PdPt9Sn2 (space group P4/mmm) by r²SCAN → electrons per atom (filled shells, Pd 4d) 9.2, band centre from the Fermi level (filled shells, Pd 4d) -2.59 eV, electrons per atom (filled shells, Pt 5d) 9.0, band centre from the Fermi level (filled shells, Pt 5d) -3.34 eV, electrons per atom (filled shells, Sn 5s) 1.4, band centre from the Fermi level (filled shells, Sn 5s) -8.49 eV
vanadium trifluoride (VF₃) (space group P2₁/c) by r2SCAN+U → computed band gap 1.21 eV
Au₂MnPd₈ (space group C2/m) by r²SCAN → net moment 0.57 μB per atom
manganese disulphide (MnS₂) (space group Pmn2₁) by HSE06 → computed band gap 0.80 eV [experimental value: MnS2 (Pa-3): band gap = 2.0 eV (approximate value quoted from Zhou et al.)]
BiMg₁₄Si (space group P6̄m2) by r²SCAN → reflectance (450 nm) 83 %, reflectance (550 nm) 84 %, reflectance (633 nm) 82 %, reflectance (650 nm) 82 %
Mo₃Si₄Tm₂ (space group P2₁/c) by r²SCAN → interband ε2 (3 eV) 16, interband ε2 (5 eV) 10
Pd₃V₂ (space group I4/mmm) by r²SCAN → resistivity times mean free path along worst axis 22.3 ×10⁻¹⁶ Ω m²
FeGaRu₂ (space group Fm3̄m) by r²SCAN → states at the Fermi level 0.65 per eV per atom